First-principles data

1. Zn2AsI (space group P-6m2): PBE total density of states (TDOS) at EF 0.201 states/eV per atom, average electron speed at the Fermi level 5.382 10⁵ m/s
2. MgSiN2 (space group P-6m2): PBEsol+D3(BJ) total density of states (TDOS) at EF 0.652 states/eV per atom, average electron speed at the Fermi level 1.779 10⁵ m/s
3. ZrC (space group P6_3/mmc), at p = 10 GPa: r²SCAN+rVV10+SOC total density of states (TDOS) at EF 0.141 states/eV per atom
4. InAlSn4P2 (space group P-6m2): PBEsol (remark: doubtful) total density of states (TDOS) at EF 0.491 states/eV per atom
5. Ca2TiRuO6 (space group I4/m), fixed Sr2TiRuO6 cell: PBE total density of states (TDOS) at EF 0.271 states/eV per atom, electron spin polarization in an energy window around EF -100 %, maximum local spin moment 1.393 μ_B
6. T′-Nd2CuO4 (space group I4/mmm), -3% (001) biaxial strain, out-of-plane dimension fixed: PBE total density of states (TDOS) at EF 1.597 states/eV per atom, electron spin polarization in an energy window around EF 95.26 %, maximum local spin moment 2.756 μ_B, mean in-plane stress σ∥ (positive = tensile) -14.05 GPa; vs measured: Nd2CuO4 (I4/mmm): ordered moment = 1.3 μB (for Nd, roughly, at 0.4 K, by neutron scattering, on a single crystal)
7. SnReS2Se2 (space group P3m1), -3% uniaxial strain along [11-20]: PBE+D3(BJ) total density of states (TDOS) at EF 0.465 states/eV per atom, E(ε) − E(0) 3.894 meV/atom, σ (uniaxial, tension positive) -2.084 GPa
8. PtNiGeSi (space group P2_1), +3% (100) biaxial strain, out-of-plane dimension fixed: PBE total density of states (TDOS) at EF 0.394 states/eV per atom